DFT results

When MgHf2TiN4 [No. 123] is calculated with OFR2, the average volume per atom is 10.7 A^3/atom. When GaSe [No. 15] is calculated with r²SCAN+rVV10, the average volume per atom is 25.4 A^3/atom. In the lab, GaSe (P63/mmc) shows a volume of 24.13 Å³/atom (diffraction). When HfTi2O6 [No. 141] is calculated with DFT-HSE06, the average volume per atom is 12.2 A^3/atom. We ran DFT-r2SCAN on ScPt4 [No. 83] and found that its average volume per atom is 15.7 A^3/atom. We ran r²SCAN+rVV10 on La4NiBi3S [No. 160] and found that its average volume per atom is 30.0 A^3/atom. When YMgTa2N5 [No. 63] is calculated with DFT-HSE06, the average volume per atom is 11.4 A^3/atom. We ran r²SCANh on Ca7Ta16PoO48 [Fmm2] and found that its average volume per atom is 13.0 A^3/atom. We ran r²SCAN+rVV10 on Nb5Hg2Te2 [No. 139] and found that its average volume per atom is 22.3 A^3/atom.